Computed values

- Ti2MoPd (#123): r²SCAN, for the best-conducting or the mean polarisation (remark: above a zero of ε1 at 1.25 eV that is too damped to count) lowest plasmon energy (best-conducting or mean polarization) 11.16 eV
- W5Si3N (#193): r²SCAN, from the Fermi surface ⟨ħω_p⟩ 3.65 eV
- CdI2-type HfTe2: r²SCAN+D4 bulk modulus K 25 GPa
- baddeleyite-type NbON: an optimally tuned hybrid with spin-orbit coupling theoretical electronic band gap 2.42 eV [measured: NbON (P21/c): band gap 2.1 eV (film)]
- Li8Pb3 (R-3m): r²SCAN+rVV10 modulus of rigidity 23 GPa, Young's modulus 54 GPa
- LaSnO(1 0 1) (#129): r²SCAN+rVV10 vacuum work function 3.32 eV
- Mo3Os2C(1 0 0) (#213): DFT-r2SCAN surface energy per unit area 2.88 J/m2
- ScRh6Ge4(30-31) (#187): DFT-r2SCAN surface energy per unit area 1.74 J/m2
- PdAg3 (#139): DFT-r2SCAN bulk modulus K 121 GPa
- Sc6In2N (Fm-3m): DFT-r2SCAN bulk modulus K 81 GPa
- Heusler Fe2VSi: DFT-r2SCAN ΔEf -0.36 eV atom⁻¹
- Sm2MnTiO6 (#14): r²SCAN+U (remark: 4f moments left out) net magnetization 0.00 μB per atom